| crystal | space group | system | functional | remark | highest zone-center phonon frequency [cm⁻¹] | experimental value |
|---|---|---|---|---|---|---|
| trigonal CsCaLaCl6 | P312, trigonal | - | LDA | doubtful: it relaxed to a cell whose proportions differ from the given one's by over 8%; without LO-TO splitting | 265 | - |
| orthorhombic TaPtSi | Pnma, orthorhombic | - | PET-OMAD-S (machine-learned potential) | without LO-TO splitting | 409 | - |
| rhombohedral ZrPdSi2 | R-3m, rhombohedral | - | GGA-PBEsol | without LO-TO splitting | 329 | - |
| tetragonal AgZnSbO4 | I-4, tetragonal | - | GGA-PBEsol | without LO-TO splitting | 706 | - |
| tetragonal Fe3SnAl2 | P4/mmm, tetragonal | in the Fe3GaAl2 lattice | r²SCAN | doubtful: it relaxed to a cell whose proportions differ from the given one's by over 8%; without LO-TO splitting | 418 | - |
| trigonal SnGe | P-3m1, trigonal | at 1 GPa | HSE | without LO-TO splitting | 249 | - |
| orthorhombic NbAu5 | Cmmm, orthorhombic | - | MACE-MPA-0 (machine-learned potential) | doubtful: it relaxed to a cell whose proportions differ from the given one's by over 8%; without LO-TO splitting | 146 | - |
| monoclinic NaPbH | P2_1/m, monoclinic | - | r²SCAN | without LO-TO splitting | 1223 | - |
| orthorhombic Mo2IrRh | Pmm2, orthorhombic | - | PET-OMat-S (machine-learned potential) | without LO-TO splitting | 211 | - |
| orthorhombic GdNi4Sn | Cmmm, orthorhombic | - | r²SCAN | without LO-TO splitting | 304 | - |
| monoclinic Na2SrI4 | C2/m, monoclinic | - | r²SCAN | without LO-TO splitting | 158 | - |
| VCu | Pm-3m | - | GGA-PBEsol | without LO-TO splitting | 192 | - |
| Cu3Au-type Pd3Sn | - | - | LDA | without LO-TO splitting | 214 | - |
| tetragonal LiAgZnSiSe4 | I-4, tetragonal | - | HSE | without LO-TO splitting | 434 | - |
| tetragonal LiN3 | I4/mcm, tetragonal | - | PET-MAD-S 1.6 (machine-learned potential) | without LO-TO splitting | 2120 | LiN3 (C2/m): highest zone-centre phonon = 2092 cm⁻¹ (infrared-active asymmetric azide stretch) |
| rhombohedral CdS | R3m, rhombohedral | - | r²SCAN | without LO-TO splitting | 295 | CdS (F-43m): highest zone-centre phonon = 246 cm⁻¹ (film, 4.1 nm, 100 K, in situ resonant Raman) |